First-principles data

## Ba2Mn2P2O (space group No. 194)
hybrid DFT (HSE06) results
theoretical Eg (direct): 1.98 eV

## potassium aluminum molybdate (space group No. 164)
hybrid DFT (HSE06) results
theoretical Eg (direct): 5.60 eV
theoretical Eg (with SOC): 5.59 eV
mass density: 3.32 g/cm^3
E_hull (compound itself excluded from the hull): -22 meV per atom
observed: density 3.42 g/cm³ (directly measured density)

## Mg2ZnTe3 (space group No. 9)
r2SCANh results
theoretical Eg (direct): 3.11 eV
theoretical Eg (with SOC): 2.84 eV
mass density: 4.31 g/cm^3
E_hull (compound itself excluded from the hull): 13 meV per atom

## SrLaMgTaO6 (space group No. 4)
hybrid DFT (HSE06) results
theoretical Eg (direct): 5.98 eV
mass density: 6.91 g/cm^3
E_hull (compound itself excluded from the hull): -12 meV per atom

## Sr4Nb2O9 (space group No. 176)
hybrid DFT (HSE06) results
theoretical Eg (direct): 5.64 eV
theoretical Eg (with SOC): 5.53 eV
mass density: 4.81 g/cm^3
E_hull (compound itself excluded from the hull): -21 meV per atom

## AgCu2NbSe4 (space group No. 111)
hybrid DFT (HSE06) results
theoretical Eg (direct): 2.71 eV
theoretical Eg (with SOC): 2.12 eV
mass density: 5.18 g/cm^3
E_hull (compound itself excluded from the hull): -6 meV per atom

## ZrTeS (space group P3m1)
hybrid DFT (HSE06) results
theoretical Eg (direct): 0.85 eV

## HgZnSeS (space group No. 160)
hybrid DFT (HSE06) results
theoretical Eg (direct): 1.17 eV
mass density: 6.39 g/cm^3
E_hull (compound itself excluded from the hull): 69 meV per atom

## Hg4GeS6 (space group No. 9)
hybrid DFT (HSE06) results
theoretical Eg (direct): 1.15 eV

## BaTe3 (space group P-421m)
HSEsol results
theoretical Eg (direct): 1.55 eV
mass density: 6.37 g/cm^3
E_hull (compound itself excluded from the hull): -8 meV per atom

## ZnIn2Te4 (space group I-4)
hybrid DFT (HSE06) results
theoretical Eg (direct): 1.73 eV
theoretical Eg (with SOC): 1.42 eV
observed: smallest direct gap 1.87 eV (reflectivity), band gap 1.4 eV (roughly, a direct gap, at an unstated temperature, by optical absorption)

## K2BaSnTe4 (space group No. 121)
hybrid DFT (HSE06) results
theoretical Eg (direct): 1.64 eV

## CuCd2InS4 (space group I-42m)
hybrid DFT (HSE06) results
theoretical Eg (direct): 1.46 eV

## MgSeO3 (space group Pnma)
hybrid DFT (HSE06) results
theoretical Eg (direct): 5.93 eV

## Ti2SnO6 (space group P-421m)
r2SCANh results
theoretical Eg (direct): 3.30 eV
mass density: 5.27 g/cm^3

## scandium tellurate (space group No. 150)
hybrid DFT (HSE06) results
theoretical Eg (direct): 5.07 eV
theoretical Eg (with SOC): 4.97 eV

## GeSi2Se6 (space group No. 15)
hybrid DFT (HSE06) results
theoretical Eg (direct): 2.08 eV

## spinel zinc thioaluminate
rev-vdW-DF2 results
theoretical Eg (direct): 2.47 eV

## cesium hydrogen selenide (space group No. 160)
HSE06+D3 results
theoretical Eg (direct): 3.76 eV
mass density: 3.77 g/cm^3
E_hull (compound itself excluded from the hull): 36 meV per atom

## In2TeSe4 (space group No. 12)
hybrid DFT (HSE06) results
theoretical Eg (direct): 1.78 eV

## silver sulfide (space group No. 63)
hybrid DFT (HSE06) results
theoretical Eg (direct): 2.11 eV
observed: Ag2S (P21/c): band gap 1.0 eV (diffuse reflectance spectroscopy)

## Ga2AlAsTe3 (space group No. 8)
hybrid DFT (HSE06) results
theoretical Eg (direct): 0.77 eV
theoretical Eg (with SOC): 0.67 eV
mass density: 5.12 g/cm^3
E_hull (compound itself excluded from the hull): 33 meV per atom

## zircon-type yttrium orthovanadate
r2SCANh results
theoretical Eg (direct): 4.26 eV
mass density: 4.27 g/cm^3
E_hull (compound itself excluded from the hull): -202 meV per atom
observed: band gap 3.8 eV (zircon, single crystal, optical absorption and reflectance), density 4.22 g/cm³ (298 K)

## Cs5BiO (space group Immm)
HSE06+D3 results
theoretical Eg (direct): 0.84 eV
theoretical Eg (with SOC): 0.54 eV
mass density: 5.19 g/cm^3
E_hull (compound itself excluded from the hull): 8 meV per atom

## RbGd2CuS4 (space group No. 63)
hybrid DFT (HSE06) results
theoretical Eg (direct): 2.09 eV

## Ag2CdSiSe4 (space group Pmn21)
HSE06+D3 results
theoretical Eg (direct): 1.58 eV
mass density: 5.67 g/cm^3
E_hull (compound itself excluded from the hull): 10 meV per atom

## molybdenum trifluoride (space group No. 167)
r2SCAN+U results
theoretical Eg (direct): 4.43 eV

## Ca3NF3 (space group No. 221)
hybrid DFT (HSE06) results
theoretical Eg (direct): 3.40 eV

## RhAsS (space group No. 198)
hybrid DFT (HSE06) results
theoretical Eg (direct): 2.26 eV
theoretical Eg (with SOC): 1.91 eV
observed: RhAsS (phase not stated): band gap 1.2 eV

## Si7C (space group No. 215)
hybrid DFT (HSE06) results
theoretical Eg (direct): 0.56 eV
mass density: 2.52 g/cm^3
E_hull (compound itself excluded from the hull): 265 meV per atom

## scheelite-type barium molybdate (space group No. 88)
B3LYP results
theoretical Eg (direct): 5.94 eV
theoretical Eg (with SOC): 5.93 eV
mass density: 4.72 g/cm^3
E_hull (compound itself excluded from the hull): -183 meV per atom
observed: optical gap 4.3 eV (scheelite, powder, solid-state synthesis at 900 C, crystallite size 154 nm, UV-Vis absorption), band gap 4.43 eV (Urbach fit of absorption edge), density 4.975 g/cm³ (298 K)

## LaY7O12 (space group C2/c)
hybrid DFT (HSE06) results
theoretical Eg (direct): 5.64 eV
mass density: 5.20 g/cm^3
E_hull (compound itself excluded from the hull): 13 meV per atom